DFT results

[PBEsol] Ni2B in I4/mcm (remark: doubtful: it includes the strain energy of another functional's geometry): enthalpy of formation = -0.35 eV atom⁻¹ [measured: formation enthalpy = -63.8 kJ/mol (tetragonal, 298 K)]
[r2SCAN] Na6AgAuO2 in Fm-3m, No. 225: enthalpy of formation = -0.85 eV atom⁻¹
[PBEsol] ZrTi2N3 in C2/c, No. 15: enthalpy of formation = -1.90 eV atom⁻¹
[PBEsol] InAl2N2As in P3m1: enthalpy of formation = -0.35 eV atom⁻¹
[PBEsol] Ag3VO4 in C2/c: enthalpy of formation = -1.11 eV atom⁻¹
[revPBE+D3(BJ)] Cd2Hg3Te5 in R3m (remark: doubtful: it includes the strain energy of another functional's geometry): enthalpy of formation = -0.13 eV atom⁻¹
[PBEsol] BaPt2S3 in P41212, No. 92 (remark: doubtful: it includes the strain energy of another functional's geometry): enthalpy of formation = -1.06 eV atom⁻¹
[PBE] CuInSSe in P3m1, No. 156: enthalpy of formation = -0.39 eV atom⁻¹
[PET-OMAD-S (machine-learned potential)] Mg2PdZn in P4/mmm, No. 123: enthalpy of formation = -0.41 eV atom⁻¹
[PBE] Nb4Ta2C3 in C2/m: enthalpy of formation = -0.59 eV atom⁻¹
[PBE] hexagonal Na3P in P63/mmc, No. 194: enthalpy of formation = -0.35 eV atom⁻¹ [measured: formation enthalpy = -32 kcal/mol (Na3As type)]
[PBEsol] MgCdZnO3 in Imm2, No. 44: enthalpy of formation = -1.69 eV atom⁻¹
[rev-vdW-DF2] ordered W0.75Mo0.25STe0.75Se0.25 in Pm, No. 6: enthalpy of formation = -0.58 eV atom⁻¹
[SCAN] TiSnGe4Si2O16 in Pmm2 (remark: doubtful: it includes the strain energy of another functional's geometry): enthalpy of formation = -2.27 eV atom⁻¹
[SevenNet-0 (machine-learned potential)] CoNi2Al2 in Imm2, No. 44 (remark: doubtful: it relaxed to a cell whose proportions differ from the given one's by over 8%): enthalpy of formation = -0.32 eV atom⁻¹
[PBE] ordered Al0.5In1.5NAs in P3m1, No. 156: enthalpy of formation = 0.09 eV atom⁻¹
[PBE] ordered NbAs0.875P0.125 in P1, No. 1: enthalpy of formation = -0.73 eV atom⁻¹
[MACE-MPA-0 (machine-learned potential)] Y3I2Cl, sheet: enthalpy of formation = -1.22 eV atom⁻¹
[r2SCAN] Hf5ZrN4 in Pm: enthalpy of formation = -1.68 eV atom⁻¹
[PBE] TiTaSi4 in F222 (remark: doubtful: it includes the strain energy of another functional's geometry): enthalpy of formation = -0.49 eV atom⁻¹
[MACE-MPA-0 (machine-learned potential)] Nb2W2S4TeSe3, sheet: enthalpy of formation = -0.76 eV atom⁻¹
[PBE] MnP-type PdGe in Pnma, No. 62 (remark: doubtful: it includes the strain energy of another functional's geometry): enthalpy of formation = -0.45 eV atom⁻¹
[MACE-MPA-0 (machine-learned potential)] ordered PdTe0.75S1.25 in R3, No. 146: enthalpy of formation = -0.22 eV atom⁻¹
[SevenNet-0+D3(BJ) (machine-learned potential)] cubic spinel CdIn2O4: enthalpy of formation = -1.55 eV atom⁻¹
[PET-OMat-S+D3(BJ) (machine-learned potential)] ordered In0.2Ga0.8As0.8Sb0.2 in R3m, No. 160: enthalpy of formation = -0.20 eV atom⁻¹
[RPBE] WRe2O9 in P4/mmm (remark: doubtful: it includes the strain energy of another functional's geometry): enthalpy of formation = -1.68 eV atom⁻¹
[PBE] ordered RuTa0.5Nb0.5O4 in Immm, No. 71: enthalpy of formation = -1.88 eV atom⁻¹
[LDA] ordered YCI0.5Br0.5 in Cm, No. 8 (remark: doubtful: it includes the strain energy of another functional's geometry): enthalpy of formation = -1.18 eV atom⁻¹
[PBE] ordered Al0.5Ga1.5O3 in Cm, No. 8 (remark: doubtful: it includes the strain energy of another functional's geometry): enthalpy of formation = -2.04 eV atom⁻¹
[MACE-MPA-0+D3(BJ) (machine-learned potential)] ordered Ge0.5Si0.5P in Cm, No. 8, freestanding sheet, 1 monolayer: enthalpy of formation = 0.03 eV atom⁻¹
[LDA] MgAl2H8 in P-3m1, No. 164: enthalpy of formation = -0.14 eV atom⁻¹ [measured: formation enthalpy = -80.33 kJ/mol, or -0.07569 eV/atom (powder, Calvet microcalorimetry)]
[r2SCAN] W3Au in Fm-3m, No. 225: enthalpy of formation = 0.60 eV atom⁻¹